Calculations on a Ni_Zr (q = 0) center in ZrNi₅As in P4/mmm (periodic cell with 28 atoms) with HSE12 yield a density of states within about 0.4 eV of the Fermi level of 0.239 states/eV per atom, a spin polarisation near the Fermi level of 15.83 %, a net spin moment of the cell of 3.73 μB and a largest spin moment on one atom of 1.533 μB.

With r²SCAN+D3(BJ), we obtain for 2H-NbSe₂ in P6₃/mmc (remark: doubtful: the cells may differ in a second way, such as a distortion that only some of them made, so their differences needn't come from the stated change) a density of states within about 0.4 eV of the Fermi level of 0.710 states/eV per atom.

Calculations on HfSnS₂ in R-3m with PET-MAD-S 1.6 (machine-learned potential) yield a formation energy of -1.25 eV/atom.

With MACE-MPA-0 (machine-learned potential), we obtain for Li17CoO18 in C2 (middle pair) (remark: doubtful: the cells may differ in a second way, such as a distortion that only some of them made, so their differences needn't come from the stated change) an interaction energy of the pair (negative for attraction) of -0.812 eV.

With r²SCAN, we obtain for the (11-20) surface of Ba2SrAg in R3m (6.8 Å film) a surface energy of 0.40 J/m2.

With PBEsol, we obtain for a (11-20)-oriented ScHf₃C₂S₂ surface in P3m1 (8.4 Å thick) a density of states within about 0.2 eV of the Fermi level of 0.495 states/eV per atom.

Calculations on Mg₁₃Mn in C2/m with PBEsol (remark: not the ground state) yield a lowest optical phonon at the zone centre (negative if imaginary) of 86.13 cm⁻¹.

With PBEsol, we obtain for Cs2K2Zn4Sb3P in Cm a formation energy of -0.36 eV/atom.

Calculations on a sheet of InGeTe3 in R-3 (2 layers) with rVV10 yield a hole mass (harmonic mean over directions) of 0.231 m_e.

With HSE06, we obtain for a V_Se (q = 0) center (next to 1 Cu and 2 Sb) in BaCu₂Sb₂Se₆ in P-1 (periodic cell with 33 atoms) a calculated widest gap near the Fermi level of 1.142 eV and a calculated gap between filled and empty levels of 1.142 eV.

Calculations on the (110) surface of Nb3Rh in Fm-3m (9.0 Å film) with HSE06 yield a calculated band gap of 0.00 eV. Experiment gives bulk Nb3Rh (A15, Pm-3n) a band gap of 0 eV (a metal, no gap).

With PBEsol, we obtain for a neutral Ba vacancy in Ba2CdSb2 in Ibam (30-atom cell) a calculated widest gap near the Fermi level of 0.417 eV and a calculated gap between filled and empty levels of 0.000 eV.

Calculations on the (001) surface of Sr7Ca3 in P-1 (10.2 Å film) with r²SCAN yield a work function of 2.72 eV.

Calculations on InGa2Al2Sb5 in Cm with r²SCAN yield a formation energy of -0.24 eV/atom.

With r²SCAN, we obtain for AuRhGeS₄ in Imma a formation energy of -0.42 eV/atom.

Calculations on a (110)-oriented slab of HfAuCuIn (~9 Å thick, outermost Cu replaced by Zn) with PBEsol yield a work function of 4.40 eV.

With HSE06, we obtain for a K_Sr center (11-fold site) in Sr₃Sn₄Sb in I4/mcm (1 in every 12 substituted) a density of states within about 0.4 eV of the Fermi level of 0.450 states/eV per atom.

With r²SCAN+rVV10, we obtain for the (010) surface of Y2IrNi in P21/m (8.1 Å film) a density of states within about 0.2 eV of the Fermi level of 0.622 states/eV per atom.

Calculations on a N_O center (next to 2 Ti and 1 V) in WTi₂VO₈ in Cmmm (1 in every 16 substituted) with r²SCAN (remark: not the ground state) yield a substitution energy of 3.30 eV.

With PBEsol, we obtain for a (010)-oriented Ag₃Zn₂F₈ surface in C2/m (9.6 Å thick) a mean distance to the nearest neighbour of 2.038 Å, a distance between the film's outermost nuclei of 9.265 Å and a shortest distance between two atoms of 1.886 Å.

Calculations on a (100)-oriented PtNi₄Cu₄ surface in I4/mmm (7.6 Å thick) with HSE06 (remark: doubtful) yield a magnetic moment of 0.45 μB/atom.

Calculations on TaV5Ni2 in P-4m2 with PET-OMat-S (machine-learned potential) yield a volume of 13.3 Å³/atom.

With HISS, we obtain for MgPbBr4 in P2/m an electron effective mass of 0.57 m_e.

Calculations on a (11-20)-oriented slab of BaLaPd₂Ga₂ (~9 Å thick, outermost Ga replaced by Pb) with r²SCAN yield a calculated band gap of 0.00 eV.

With PET-MAD-S 1.6 (machine-learned potential), we obtain for a (110)-oriented Ba₂Sr₈Mg surface in C2/m (12.1 Å thick) a surface energy of 0.39 J/m2.

With r²SCAN+D4, we obtain for a V_C (q = 0) center in AgNCO in R-3 (24-atom supercell, referenced to the pure elements) a formation energy of 0.48 eV.

With HSE06, we obtain for a Se_Cl center in K₄HClBr₂ in P2/m (1 in every 4 substituted) a lattice constant a of 7.905 Å, a lattice constant b of 4.565 Å, a lattice constant c of 7.805 Å, a mean distance from the doped site to its 6 nearest neighbours of 3.274 Å and a change in volume per atom of 1.551 %.

Calculations on an Al_Ge center in Cu₂ZnGeTe₄ in I-4 (1 in every 5 substituted) with r²SCAN (remark: doubtful) yield a substitution energy of -1.31 eV.

Calculations on a sheet of SbSeCl in R-3m (2 layers) with HSE06+D3 yield an electron effective mass of 0.19 m_e.

Calculations on a S_Se center (3-fold site) in In₃Se₄ in R-3m (1 in every 16 substituted) with rVV10 yield a substitution energy of -0.25 eV.

With HSE06, we obtain for a (110)-oriented FeCo₂Pt₅Ni₂ surface in P2/m (4.6 Å thick) (remark: doubtful: it includes the strain energy of another functional's geometry) a surface energy of 2.03 J/m2.

Calculations on WV2O6 in P42/mnm with r²SCAN+rVV10 yield a density of states within about 0.4 eV of the Fermi level of 0.375 states/eV per atom, a spin polarisation near the Fermi level of 99.05 % and a largest spin moment on one atom of 1.550 μB. In experiments on it, the ordered moment is 0.9 μB (for V, neutron powder diffraction).